Computed values

In$_3$PAsSb in Imm2, no. 44, (010) face, slab thickness = 4.4 Å
functional: DFT-PBEsol
theoretical minimum direct band gap: 0.980 eV

2H-tungsten ditelluride, freestanding sheet, layer number N = 1
functional: rev-vdW-DF2
theoretical minimum direct band gap: 1.122 eV

aluminum nitride (AlN) in Fm-3m, no. 225, (001) face, slab thickness = 4.0 Å
functional: HSE06@PBE
theoretical minimum direct band gap: 4.184 eV
experiment: AlN (F-43m): smallest direct gap = 5.93 eV (film, spectroscopic ellipsometry)

BiInSe3 in P21/m, sheet, 1 layer
functional: PBEsol+D3
theoretical minimum direct band gap: 0.578 eV

ordered In$_{0.5}$AlGa$_{0.5}$Se$_3$ in Cm, no. 8, freestanding sheet, layer number N = 1
functional: HSE06@PBE
theoretical minimum direct band gap: 1.204 eV

6R-lead iodide, freestanding sheet, layer count 2
functional: DFT (LDA)
theoretical minimum direct band gap: 2.319 eV
experiment: PbI2 (P63mc): optical gap = 2.58 eV (nanostructure, 3 layers, 3 nm, 4 K, exciton photoluminescence peak wavelength)

MgCd4STe4 in Cm, (010) surface, 6.9 Å film
functional: DFT-PBE
theoretical minimum direct band gap: 1.666 eV

Janus SnSSe
functional: r2SCAN+D3(BJ)
theoretical minimum direct band gap: 1.765 eV

Ga$_3$PAs$_2$ in P6$_3$mc, no. 186
functional: DFT-PBEsol
theoretical minimum direct band gap: 0.730 eV

monoclinic zinc tungstate
functional: HSE06@PBE
theoretical minimum direct band gap: 4.751 eV

K$_2$SnTe$_3$ in Cmce, no. 64, (001) face, slab thickness = 8.8 Å
functional: DFT-PBE
theoretical minimum direct band gap: 1.404 eV

Sb$_2$STe$_2$ in R3m, no. 160
functional: PBE0@PBE
theoretical minimum direct band gap: 1.084 eV

CdMgTe2 in P3m1
functional: HSE06@PBE
theoretical minimum direct band gap: 1.936 eV

silica (SiO$_2$) in I-4, no. 82, (110) face, slab thickness = 18.8 Å
functional: DFT-PBEsol
theoretical minimum direct band gap: 3.809 eV
experiment: bulk SiO2 (P42/mnm): optical gap = 8.75 eV (single crystal, 290 K, optical absorption threshold)

Mg3SSeTe in P3m1, (11-20) surface, 8.6 Å film
functional: DFT (LDA)
theoretical minimum direct band gap: 2.142 eV

magnesium tantalate (MgTa$_2$O$_6$) in P4$_2$/mnm, no. 136
functional: HSE06@PBE
theoretical minimum direct band gap: 4.831 eV
experiment: optical gap = 4.28 eV (at an unstated temperature, from the absorption edge in transmission, on a single crystal)

wurtzite indium nitride in P6$_3$mc, no. 186
functional: DFT-HSE06
theoretical minimum direct band gap: 0.605 eV
experiment: band gap = 0.7 eV (wurtzite, 298 K, approximate)

ilmenite CdTiO3 in R-3, (10-11) surface, 8.7 Å film
functional: DFT-PBEsol
theoretical minimum direct band gap: 2.769 eV
experiment: CdTiO3 (R-3): band gap = 4.03 eV (film, 174.85 nm, UV-Vis transmission)

In$_2$GaP$_3$ in Imm2, no. 44, (100) face, slab thickness = 8.0 Å
functional: HSE06@PBE
theoretical minimum direct band gap: 2.057 eV

ordered In$_{0.5}$Ga$_{0.5}$Se in R3m, no. 160, freestanding sheet, layer count 4
functional: HSE03
theoretical minimum direct band gap: 1.210 eV

NaMoO2 in R-3m, (11-20) surface, 5.6 Å film
functional: DFT (LDA)
remark: doubtful: the gap is so narrow that the bands may be crossed or inverted
theoretical minimum direct band gap: 0.097 eV

MgCd$_2$Te$_3$ in P3m1, no. 156, (11-20) face, slab thickness = 7.0 Å
functional: DFT-HSE06
theoretical minimum direct band gap: 2.507 eV

Hg2SeTe in P3m1, (11-20) surface, 6.7 Å film
functional: DFT-HSE06
theoretical minimum direct band gap: 1.749 eV

scheelite-type CaZnF$_4$, (001) face, slab thickness = 8.2 Å
functional: DFT-PBEsol
theoretical minimum direct band gap: 5.052 eV